Crystal & Space group & System & Functional & Remark & Calculated bandgap energy [eV] & lab value \\
\hline
Pb2V2O5(SeO3)2 & P-1, #2 & - & r²SCANh & - & 3.46 & Pb2V2O5(SeO3)2 (triclinic): band gap = 2.39 eV \\
BaY2ZnO5 & Pnma, #62 & - & HSE06+D3 & - & 4.76 & - \\
TaCl4 & C2/m, #12 & - & HSE06 & - & 2.28 & - \\
Tl2BiP2S7 & C2/c & on the r2SCAN+rVV10 structure & an optimally tuned hybrid with spin-orbit coupling & - & 2.55 & - \\
rock-salt SrS & Fm-3m, #225 & based on the r²SCAN-rVV10 crystal structure & DD-r²SCANH with spin-orbit coupling & - & 4.25 & band gap = 4.1 eV \\
Ba3InS4Cl & I4/mcm, #140 & based on the r²SCAN-rVV10 crystal structure & an optimally tuned hybrid with spin-orbit coupling & - & 4.55 & - \\
CaB6 & Pm-3m & - & r²SCAN0 & - & 1.09 & band gap = 1.0 eV \\
spinel MgCr2O4 & - & - & HSE06 & - & 4.76 & MgCr2O4 (Fd-3m): optical gap = 1.95 eV (nanostructure, diffuse reflectance) \\
Na2SrGeS4 & R3c, #161 & geometry optimized with r2SCAN & DD-RSH-CAM with spin-orbit coupling & - & 4.84 & band gap = 3.8 eV (powder, optical absorption edge) \\
Cs3Sb2I9 & P-3m1 & - & HSE06, corrected for spin-orbit coupling & - & 1.87 & band gap = 2.04 eV (2D layered, approximate) \\
defect chalcopyrite ZnGa2Se4 & - & geometry optimized with r2SCAN & G₀W₀@r²SCAN & - & 2.93 & band gap = 2.2 eV (defect chalcopyrite, 298 K, approximate) \\
Tl2TeI6 & P21/c & on the r2SCAN+rVV10 structure & HSE06 with spin-orbit coupling & - & 1.82 & optical gap = 1.47 eV (optical) \\
alpha-MgH2 & - & geometry optimized with r2SCAN & G₀W₀@r²SCAN & - & 6.35 & - \\
Cs5P5Se12 & P-4, #81 & - & PBE0 & - & 3.06 & optical gap = 2.17 eV (approximate absorption edge) \\
monoclinic CrS & - & - & HSE06+D3 & D3 may have made this false & 1.60 & - \\
EuCdGeSe4 & Ama2, #40 & - & LDA & - & 0.09 & band gap = 2.25 eV \\
Ba6SbB3S12 & P2_1/c, #14 & - & PBE & - & 2.56 & - \\
Rb2In2(Te4O10)(TeO3)2 & P-1, #2 & - & LAK & - & 3.61 & - \\
ZrGeO4 & I41/a & - & LDA & - & 4.03 & - \\
galaxite (MnAl2O4) & - & - & HSE06+D3 & D3 may have made this false & 4.71 & - \\
CsAg5Te3 & P42/mnm & on the r2SCAN+rVV10 structure & LC-ωPBE & - & 4.47 & - \\
Tb3Fe5O12 & Ia-3d, #230 & - & vdW-DF2 & 4f levels left out & 0.67 & - \\
cubic BaF2 & - & geometry optimized with r2SCAN & G₀W₀@r²SCAN & - & 10.45 & band gap = 10.59 eV (fluorite, low temperature) \\
α-InCl & P2_13, #198 & based on the r²SCAN-rVV10 crystal structure & GLLB-SC & - & 3.32 & - \\